Computed values

## Zr2Mo2C3 [R-3m, no. 166]
PBEsol results
atomic volume: 12.7 Å^3/atom

## Ga6AlPSb6 [Imm2]
HSE06 results
electron effective mass: 0.06 m_0

## XeF4 [I4/m], at 8 GPa
r2SCAN+D3(BJ) results
calculated E_gap: 3.39 eV

## ordered MgSb0.5As1.5 [Cmc21, no. 36]
PBEsol+D3(BJ) results
harmonic mean of the directional hole effective masses: 0.191 m_0

## VW2Si6 [Immm], at 12 GPa
r2SCAN results
atomic volume: 12.5 Å^3/atom

## Cd5Mg2Se7 [R3m, no. 160]
AM05 results
electron effective mass: 0.10 m_0

## MgAl [C2/m, no. 12], in the unit cell of MgGa
HSE06 results
remark: doubtful
mean magnitude of the group velocity on the Fermi surface: 11.18 10⁵ m/s

## NaAgBaMnV2O8 [P3m1]
rMS-RPBEl results
maximum local spin moment: 4.388 μB

## CaIrO3-type Al2O3 [Cmcm, no. 63]
rigid-ion Morse (force field) results
atomic volume: 8.1 Å^3/atom
measured: Al2O3 (R-3c): volume 8.47 Å³/atom (diffraction)

## Cs3H2F [Cmcm]
PBEsol results
harmonic mean of the directional hole effective masses: 0.797 m_0
relative energy vs. I4/mmm ordering: -1.272 meV atom⁻¹

## In4Pd2GaAl [P-6m2, no. 187]
r2SCAN+rVV10 results
near-Fermi-level density of states (DOS, window half-width ≈ 0.2 eV): 0.380 states/eV per atom

## Mn2CrSe4 [P-42m, no. 111]
PBEsol+DMFT results
maximum PM-phase persistent d-shell moment: 3.780 μB
largest instantaneous d-shell moment m_inst: 3.918 μB

## La4Al3 [R-3, no. 148]
PET-OMAD-S (machine-learned potential) results
G_VRH: 15.31 GPa
VRH Young's modulus: 41.59 GPa
C11: 85.00 GPa
C12: 38.65 GPa
C13: 22.50 GPa
C33: 102.5 GPa

## ZnInPSe [R3m, no. 160]
PBEsol results
G_VRH: 29.60 GPa
VRH Young's modulus: 77.14 GPa
C11: 112.4 GPa
C12: 45.57 GPa
C13: 38.19 GPa

## C2H7NS [Cc, no. 9]
rVV10 results
calculated E_gap: 3.43 eV

## In4Ga3P5Bi2 [R3m, no. 160]
PBEsol results
ΔH_f: -0.03 eV atom⁻¹

## CdOsH6 [R-3]
r2SCAN results
atomic volume: 8.2 Å^3/atom

## NbWZr2S8 [P3m1, no. 156], under an applied pressure of 0.5 GPa
PBEsol+DMFT results
calculated E_gap: 0.00 eV

## Au7Pb [Fm-3m]
WC results
calculated E_gap: 0.00 eV

## Ir3PtAl4 [R-3m, no. 166]
vdW-DF-cx results
calculated E_gap: 0.00 eV

## Pd6PbSb [P4/mmm]
TPSS results
remark: doubtful: it includes the strain energy of another functional's geometry
ΔH_f: -0.36 eV atom⁻¹

## CSe2 [P42/mnm, no. 136], under an applied pressure of 4 GPa
rVV10 results
lowest q = 0 optical phonon frequency ν_opt (minus sign if imaginary): 57.21 cm-1

## ScNi5 [P6/mmm, no. 191], strained +2.25% in shear between [1-100] and [11-20]
PBEsol results
near-Fermi-level density of states (DOS, window half-width ≈ 0.2 eV): 1.054 states/eV per atom
spin polarization P close to the Fermi level: -16.67 %
maximum local spin moment: 0.310 μB
strain energy E_s: 1.593 meV atom⁻¹
shear stress component: 1.818 GPa

## MgCdHg4S6 [Cm, no. 8], under uniaxial strain of -1.6% in the [100] direction
PBEsol results
atomic volume: 24.8 Å^3/atom

## Pb2PdO3 [Immm]
MACE-MPA-0 (machine-learned potential) results
lowest q = 0 optical phonon frequency ν_opt (minus sign if imaginary): -123.7 cm-1

## KUCuS3 [Cmcm]
r2SCAN results
ΔH_f: -1.52 eV atom⁻¹

## Rb2Si2Se5 [C2/c, no. 15], (001) biaxial strain, ε = -3.6%
LDA results
calculated E_gap: 2.16 eV

## Cd3BeS2Te2 [Pm, no. 6], (001) biaxial strain, ε = -1.5%
r2SCAN results
atomic volume: 26.4 Å^3/atom

## Cu2TlAlSe4 [I-42m, no. 121]
HSE06 results
calculated direct gap E_g,dir: 0.401 eV

## Zr2PbP [P63/mmc, no. 194], (10-10) biaxial strain, ε = -0.5%
PET-MAD-S 1.6 (machine-learned potential) results
strain energy E_s: 0.561 meV atom⁻¹
average of the two in-plane principal stresses (tension taken as positive): -0.779 GPa

## UCo2Ni2Pb [Imm2]
PBEsol results
atomic volume: 14.1 Å^3/atom

## Ti2Ni4SnGa [P4/mmm, no. 123]
PET-OMat-S (machine-learned potential) results
atomic volume: 13.8 Å^3/atom